Computed values

Formula  Symmetry  System  measured  Method  Calculated energy band gap [eV]
purple plague (AuAl2)  -  -  band gap 0 eV (a metal, no gap)  HSE12  0.0
Si2CP4  Aea2  shear strain of +1.8% between the [010] and [100] directions  -  HSE06 hybrid DFT  0.5
Cu3ZrS4  P-43m  fixed ZrAg3S4 cell  -  OFR2  0.0
Pb2SeTe  -  sheet  -  evGW0@r2SCAN  1.9
BiCdBaF  P4/nmm  -  -  TASK  0.8
TiHf2Te6  C2/m  -  -  HSE06+D3(BJ)  0.0
SbAs3Se6  P21/m  uniaxial strain ∥ [100]: +1.6%  -  HSE06+D3  1.0
MgHg2Zn3Te6  Pmm2  at 3 GPa  -  r2SCAN meta-GGA  1.1
Al3GaN2As2  Cm  (010) biaxial strain, ε = -1.5%  -  HSE06 hybrid DFT  0.7
Sb4Te4Se3S  P1  -3% strain along [010], no Poisson relaxation  -  HSE12s  0.0
ZnLiNaS2  P3m1  (0001) biaxial strain, ε = +1.5%  unstrained ZnLiNaS2 (alloy, P-3m1): band gap 3.41 eV (UV-Vis transmission)  HSE06 hybrid DFT  2.9
ZrMnZn3Hg  R3m  +0.8% uniaxial strain along [0001]  -  MVS  0.0
TiNiCu4Al2  Pmmm  +2% biaxial strain in the (010) plane  -  HSEsol  0.0
GaCa2BaO4F  I4/mcm  -  -  DFT-LDA  4.1
SiSb4Te7  P-3m1  -  -  HSE06 hybrid DFT  0.5
Bi4Cd5Sr  P-3m1  uniaxial strain ∥ [11-20]: -0.5%  -  HSE06 hybrid DFT  0.0
Fe9PdPt2  P4/mmm  -  -  TM  0.0
cobalt diselenide  C2/m  at a pressure of 3 GPa  CoSe2 (pyrite, Pa-3) at ambient pressure: band gap 0 eV (a metal, no gap)  HISS  0.0
chromium titanium aluminum carbide  P63/mmc  uniaxial strain ∥ [0001]: +1%  -  HSE06 hybrid DFT  0.0
Ba2Cu2AsSbF2  P4mm  -2.4% biaxial strain in the (001) plane  -  HSE06 hybrid DFT  0.0
PdCu4Ag  F-43m  -  -  DFT-LDA  0.0
Ti3Ga  Cmcm  -  -  r2SCAN+rVV10  0.0
C20H14N4  P-1  at a pressure of 6 GPa  -  evGW0@PBEsol  3.2
CdGaCsCl6  P312  -  -  DD-PBE0  6.7
Mn3Nb2Ti  P4/mmm  -  -  LDA+SOC  0.0
Ta2TiSe4  C2/m  -  -  HSE06 hybrid DFT  0.0
4H-germanium carbide  P63mc  uniaxial strain ∥ [0001]: -3%  -  r2SCAN+D3(BJ)-ATM  2.2
CoCaGe  P4/nmm  -  -  HSE12s  0.0
AlBi2S4I  C2/m  (001) biaxial strain, ε = +1%  -  SCAN  1.7
Sr3C  Cmme  at a pressure of 0.5 GPa  -  N12  0.0
HZn2PO5  P-1  -  -  DFT (PBEsol)  3.4
Ti7Cu2Co5  P4/mmm  -  -  DFT (PBEsol)  0.0